Simulation summary

Q: What does MACE-MPA-0 (machine-learned potential) give for Ti6RuPd in Pm-3?
A: The volume is 16 Å³ per atom.

Task: estimate the HISS result for BiCsSe2 in R-3m.
Answer: calculated band gap 1.8 eV

Task: estimate the PBEsol result for Mn2Rh3Ge in P-3m1.
Answer: density of states within about 0.2 eV of the Fermi level 0.303 states/eV per atom, spin polarisation near the Fermi level 60.22 %, shear modulus (Hill average) 96.28 GPa, Young's modulus (Hill average) 251.8 GPa, elastic constant C11 362.3 GPa and elastic constant C12 158.8 GPa

Task: estimate the MACE-MPA-0 (machine-learned potential) result for HgMn6Te7 in I-4m2.
Answer: bulk modulus 39 GPa

Task: estimate the PBEsol result for Sn5C4O in Immm.
Answer: density of states within about 0.2 eV of the Fermi level 0.136 states/eV per atom, shear modulus (Hill average) 92.23 GPa, Young's modulus (Hill average) 228.8 GPa, Poisson's ratio (Hill average) 0.240, longitudinal speed of sound in a polycrystal 5.825 km/s and transverse speed of sound in a polycrystal 3.405 km/s

Q: What does LDA (VWN) give for NbMoPt6 in P4/mmm ((001)-plane biaxial strain: -1.5%)?
A: The density of states within about 0.2 eV of the Fermi level is 1.402 states/eV per atom, the spin polarisation near the Fermi level is 5.85 % and the largest spin moment on one atom is 0.460 μB.

Task: estimate the GW (G0W0@r2SCAN) result for a 2D sheet of Mo2S2SeTe (in-plane ε_xx = ε_yy = +0.8%).
Answer: calculated band gap 2.2 eV

Q: What does WC give for WTeO6 in P6/mmm (remark: doubtful: it includes the strain energy of another functional's geometry)?
A: The energy relative to the Cmmm order is 13.92 meV/atom.

Q: What does PBEsol give for K7Ag5Sb4O16 in P2 (remark: doubtful)?
A: The hole mass (harmonic mean over directions) is 2.092 m_e.

Task: estimate the PBEsol+SOC result for YMn3Al3GaO12 in R-3 (uud state).
Answer: largest spin moment on one atom 3.629 μB, largest orbital moment on one atom, in size 0.010 μB and energy relative to the parallel start -24.61 meV per Mn atom

Task: estimate the SevenNet-l3i5 (machine-learned potential) result for Ni7Ge in P-6m2.
Answer: elastic constant C44 56.94 GPa, Poisson's ratio (Hill average) 0.349, longitudinal speed of sound in a polycrystal 5.612 km/s, transverse speed of sound in a polycrystal 2.703 km/s and elastic Debye temperature 405.3 K

Q: What does HSE06 give for V2RhCo in P4/mmm?
A: The lowest optical phonon at the zone centre (negative if imaginary) is 100.5 cm⁻¹.

Task: estimate the mBEEF result for Mg6SSeTe4 in P3m1.
Answer: mean electron effective mass 0.32 electron masses

Task: estimate the r2SCAN result for ScP in Pm-3m.
Answer: volume 18 Å³ per atom
When ScP (Fm-3m) is measured, the volume is 18.74 Å³/atom (diffraction).

Task: estimate the r2SCAN result for La6In2SnGe in F222.
Answer: formation energy -0.7 eV per atom

Q: What does MS-PBEl give for FeCo5Ga2 in I4/mmm?
A: The calculated band gap is 0.0 eV.

Task: estimate the HSE06 result for NaPbCoH6 in F-43m.
Answer: density 5.239 g/cm³, mean distance to the nearest neighbour 1.770 Å, lattice constant a 7.206 Å and mean distance from the Pb site to its 12 nearest neighbours 2.561 Å

Q: What does HSE06 give for InMnGaCl6 in P312 (spins ferromagnetic)?
A: The largest spin moment on one atom is 4.549 μB.

Task: estimate the r2SCAN+SOC result for Pb2TiRuO6 in P4/mmm.
Answer: net magnetic moment 0.2 μB per atom

Q: What does HSE06 give for Mg3TeSe2 in Immm (remark: doubtful)?
A: The mean electron effective mass is 0.26 electron masses.

Q: What does WC give for PbI2 in Pnma?
A: The volume is 37 Å³ per atom.
Experiment gives PbI2 (R-3m) a volume of 41.84 Å³/atom (diffraction).

Task: estimate the vdW-DF-cx result for SrAu5Zn in I-4m2 (remark: doubtful: the k-mesh, or the interpolation on it, may be too coarse).
Answer: density of states within about 0.2 eV of the Fermi level 0.369 states/eV per atom

Q: What does EAM (force field) give for NiAg5 in Cmmm?
A: The shear modulus (Hill average) is 36.91 GPa, the Young's modulus (Hill average) is 99.98 GPa, the Poisson's ratio (Hill average) is 0.354, the longitudinal speed of sound in a polycrystal is 4.011 km/s, the transverse speed of sound in a polycrystal is 1.905 km/s and the elastic Debye temperature is 251.8 K.

Q: What does MACE-MPA-0 (machine-learned potential) give for Pt2SiSn in Fdd2 (same cell size and shape as Pt2GeSn)?
A: The shear modulus (Hill average) is 29.92 GPa, the Young's modulus (Hill average) is 81.32 GPa, the Poisson's ratio (Hill average) is 0.359, the longitudinal speed of sound in a polycrystal is 3.403 km/s, the transverse speed of sound in a polycrystal is 1.596 km/s and the elastic Debye temperature is 200.5 K.